{"compound": "Al3P2As", "space_group": "I-4m2, tetragonal", "system": "+0.5% (001) biaxial strain", "method": "SCAN", "average volume per atom [Å³/atom]": 21.3}
{"compound": "MgLa2Al", "space_group": "Fm-3m, cubic", "method": "CHGNet 0.3.0 (machine-learned potential)", "average volume per atom [Å³/atom]": 29.3}
{"compound": "CrFe5Ir2N2", "space_group": "I4/mmm", "method": "PET-OMat-S (machine-learned potential)", "average volume per atom [Å³/atom]": 11.1}
{"compound": "AuZrAsO5", "space_group": "C2/c, monoclinic", "method": "r2SCAN0+SOC", "average volume per atom [Å³/atom]": 14.6}
{"compound": "Zn4Cu4As3P", "space_group": "I4mm, tetragonal", "method": "vdW-DF3-opt2", "average volume per atom [Å³/atom]": 15.2}
{"compound": "Fr2CsHF2", "space_group": "C2/m, monoclinic", "method": "DFT (PBEsol)", "average volume per atom [Å³/atom]": 28.9}
{"compound": "Sc6TaVO2", "space_group": "Fm-3m, cubic", "method": "DFT (PBEsol)", "average volume per atom [Å³/atom]": 16.6}
{"compound": "B19 VPt", "space_group": "Pmma, orthorhombic", "system": "+0.8% axial strain in the [010] direction", "method": "DFT (PBEsol)", "average volume per atom [Å³/atom]": 13.8, "measured": "unstrained VPt (P4/mmm): volume 14.08 Å³/atom (diffraction)"}
{"compound": "VAu3", "space_group": "I4/mmm, tetragonal", "method": "hybrid DFT (HSE06)", "remark": "not the ground state", "average volume per atom [Å³/atom]": 17.2}
{"compound": "Ba2AgO4", "space_group": "I4/mmm, tetragonal", "method": "DFT (PBEsol)", "average volume per atom [Å³/atom]": 15.7}
{"compound": "gallium orthoniobate (GaNbO4)", "space_group": "C2/m, monoclinic", "method": "hybrid DFT (HSE06)", "average volume per atom [Å³/atom]": 12.4, "measured": "GaNbO4 (C2): volume 12.59 Å³/atom (diffraction)"}
{"compound": "Li2TlI3", "space_group": "P-4m2, tetragonal", "system": "at 2 GPa", "method": "SCAN", "average volume per atom [Å³/atom]": 31.5}